Calculated properties

Q: What does SevenNet-l3i5 (machine-learned potential) give for MnRuAs in #189 (biaxial ε∥ = -3%, (0001) plane)?
A: The strain energy per atom is 19.50 meV atom⁻¹ and the mean in-plane stress σ∥ (positive = tensile) is -7.966 GPa.

Q: What does LDA give for Mg2Co3Ni3C2 in #99 (remark: doubtful: it includes the strain energy of another functional's geometry)?
A: The E − E(Pmmm ordering) is 4.677 meV atom⁻¹.

Task: estimate the mBJ result for Hf3ZrO8 in P-4m2.
Answer: theoretical minimum direct energy gap 5.405 eV

Q: What does GGA-PBE give for ordered CaW0.5Mo0.5O4 in #5 (biaxial ε∥ = -1%, (010) plane) (remark: doubtful)?
A: The average electron effective mass is 3.78 m_0.

Q: What does GGA-PBE give for ordered Ge0.25Si0.75 in #115 (+3.6% biaxial strain parallel to (100), zero out-of-plane strain)?
A: The theoretical electronic band gap is 0.30 eV.

Q: What does LDA give for Ti3ReS4Se4 in #187 (with the lattice vectors of Mo3ReS4Se4)?
A: The DOS within ~0.4 eV of EF is 0.569 states/eV per atom, the spin polarisation in the vicinity of the Fermi level is 2.72 % and the maximum atom-resolved spin moment is 0.222 Bohr magnetons.

Q: What does GGA-PBE give for TaWSi4 in Cmmm?
A: The theoretical electronic band gap is 0.00 eV.

Q: What does GGA-PBE give for Cr2Fe2C in P4/mmm (remark: doubtful)?
A: The atomic volume is 10.3 Å3/atom.

Task: estimate the MS2 result for MnCoPb in #216.
Answer: DOS within ~0.2 eV of EF 1.143 states/eV per atom, average vF 2.881 10⁵ m/s, spin polarisation in the vicinity of the Fermi level -64.64 % and maximum atom-resolved spin moment 3.862 Bohr magnetons

Q: What does GGA-PBE give for YSc2N3 in C2/m (+1% biaxial strain in the (001) plane) (remark: doubtful: the gap is so narrow that the bands may be crossed or inverted)?
A: The theoretical electronic band gap is 0.04 eV.

Q: What does GGA-PBEsol give for Y2Sc3N5 in #12?
A: The lattice parameter a is 10.88 Å, the b-axis lattice constant is 3.271 Å, the c lattice constant is 8.028 Å, the volumetric mass density is 5.105 g/cm³, the nearest-neighbor distance averaged over all atoms is 2.266 Å and the conventional unit cell angle β is 119.4 degrees.

Q: What does GGA-PBEsol give for EuAu2Sn in #225 (biaxial ε∥ = -2.4%, (110) plane)?
A: The volumetric mass density is 12.95 g/cm³, the nearest-neighbor distance averaged over all atoms is 2.955 Å, the smallest first-neighbour distance of europium is 3.004 Å, the longest Eu bond length in the first coordination shell is 3.050 Å and the ε⊥ (normal to the (110) plane) is 2.982 %.

Task: estimate the GGA-PBEsol result for fluorite-type NiSi2 (at 3 GPa).
Answer: lattice parameter a 5.359 Å, volumetric mass density 4.958 g/cm³, nearest-neighbor distance averaged over all atoms 2.320 Å, smallest first-neighbour distance of nickel 2.320 Å, longest Ni bond length in the first coordination shell 2.320 Å and change in cell volume -1.770 %
In experiments on NiSi2 (Fm-3m) at ambient pressure, the density is 4.83 g/cm³. In experiments on NiSi2 (cubic Fm-3m) at ambient pressure, a = 5.406 Å (diffraction).

Task: estimate the GGA-PBE result for ordered PbHf0.5Ti0.5O3 in #38.
Answer: theoretical minimum direct energy gap 2.704 eV

Q: What does PBE+D3(BJ) give for Cs2HgGeCl6 in #38 (uniaxially strained by +1.5% along [001])?
A: The DOS within ~0.2 eV of EF is 0.035 states/eV per atom.

Q: What does rigid-ion Morse (force field) give for α-quartz SiO2 (uniaxially strained by +1% along [1-100])?
A: The lowest optical phonon frequency at Γ (imaginary shown as negative) is 160.7 cm-1.